DFT results

Mn2Ag2AsS6 (space group C2/m), C2/m order with 56% unlike pairs by r2SCAN (remark: doubtful: the cells may differ in a second way, such as a distortion that only some of them made, so their differences needn't come from the stated change) → largest local spin magnetic moment μ_spin 3.993 Bohr magnetons
Mg4CdSnS6 (space group P2/m, #10) by r2SCAN → cell volume per atom 19 A^3/atom
Hg2SnS2Te (space group I4/mmm, #139), at a pressure of 4.5 GPa by PET-MAD-S 1.6 (machine-learned potential) → cell volume per atom 23 A^3/atom
YbMn2Pb2 (space group I4/mmm, #139) by HSE06 (remark: not the ground state; 4f levels left out) → calculated bandgap 0.0 eV
Ca2HfO4 (space group I4/mmm) by GW (G0W0 from r2SCAN) → calculated minimum direct energy gap 5.768 eV
VRh (space group Pmma) by PBEsol → formation enthalpy -0.3 eV per atom
Ti2GaC (space group R3m), -2% uniaxial strain along [1-100] by r2SCAN → strain averaged over the two transverse directions 0.375 %
CsHgAlF6 (space group P312) by OFR2 → formation enthalpy -2.7 eV per atom
AgAu3Bi4O8 (space group Imm2) by MACE-MPA-0 (machine-learned potential) → cell volume per atom 19 A^3/atom
Cd3HgZn4Se8 (space group R3m, #160), at a pressure of 4.5 GPa by PBEsol → calculated minimum direct energy gap 0.229 eV
Cu3VSSe3 (space group R3m, #160) by MS2 (remark: doubtful: it includes the strain energy of another functional's geometry) → formation enthalpy -0.5 eV per atom
C6H9BrN2S2 (space group C2/c) by rVV10 → calculated minimum direct energy gap 2.174 eV
KDyO2 (space group R-3m, #166) by OFR2 → total magnetic moment per atom 1.2 μ_B/atom
Ag3In2 (space group P-3m1, #164) by PET-OMat-S (machine-learned potential) → bulk modulus B 66 GPa
ZnAl2O4 spinel by HSE06 → calculated minimum direct energy gap 5.949 eV, hole conductivity effective mass (directional harmonic mean) 0.927 m0
C7H9N (space group Fdd2, #43) by PET-OMAD-S+D3(BJ) (machine-learned potential) → formation enthalpy -0.1 eV per atom
Mg2Be3S4Se (space group Imm2, #44) by r2SCAN → hole conductivity effective mass (directional harmonic mean) 0.776 m0
La2Pd2AlInGa4 (space group Pmm2) by r2SCAN+rVV10+SOC → cell volume per atom 21 A^3/atom
La4PbAsTe2 (space group P2/m, #10) by PBEsol → formation enthalpy -1.4 eV per atom
Y4PdAu2Zn (space group R-3m, #166) by BEEF-vdW → formation enthalpy -0.7 eV per atom
LuPt3Ge (space group P4mm, #99) by PBEsol → bulk modulus B 137 GPa
SrCu2SiS4 (space group I-4, #82) by evGW0@r2SCAN → calculated bandgap 2.4 eV; vs experiment: SrCu2SiS4 (P3121): band gap = 3.04 eV (powder, 295 K, diffuse reflectance)
Hf2V (space group C2/m) by PBEsol → formation enthalpy 0.1 eV per atom
PtNi8CuSn2 (space group P3m1, #156) by PET-OMat-S (machine-learned potential) → elastic stiffness c11 269.5 GPa, elastic stiffness c12 144.9 GPa, elastic stiffness c13 103.3 GPa, elastic stiffness c33 284.0 GPa, elastic stiffness c44 21.78 GPa
Rb4HfSe4 (space group I-42m, #121), biaxial ε∥ = +2.25%, (001) plane by MACE-MPA-0 (machine-learned potential) → E_strain 4.235 meV per atom, mean biaxial stress (tension positive) 0.589 GPa
wolframite-type InVO4 (space group P2/c, #13), biaxial ε∥ = +1%, (100) plane by r2SCAN → hole conductivity effective mass (directional harmonic mean) 1.225 m0, E_strain 1.554 meV per atom, mean biaxial stress (tension positive) 2.516 GPa
KHBr2 (space group I4/mcm, #140), +4.5% shear deformation between [001] and [100] by PBEsol → E_strain 0.908 meV per atom, tangential stress 0.237 GPa
Hg2Cd3Se4Te (space group Imm2, #44), biaxial ε∥ = -1%, (100) plane by SOGGA11 → cell volume per atom 33 A^3/atom
Y2ScAlN4 (space group C2/m) by LAK → calculated minimum direct energy gap 1.877 eV
C2H6N10S2 (space group P-1) by HSE06+D3(BJ) → formation enthalpy 0.2 eV per atom
Co5Al6 (space group Immm, #71) by optB88-vdW (remark: doubtful: it includes the strain energy of another functional's geometry) → formation enthalpy -0.6 eV per atom
orthorhombic Bi2Se3 (space group Pnma, #62), +1.5% uniaxial strain parallel to [010] by PBEsol → hole conductivity effective mass (directional harmonic mean) 0.324 m0, E_strain 1.060 meV per atom, uniaxial stress (tension positive) 0.836 GPa; vs experiment: unstrained Bi2Se3 (R-3m): hole mass = 0.25 m_e (cyclotron mass, B perpendicular to c)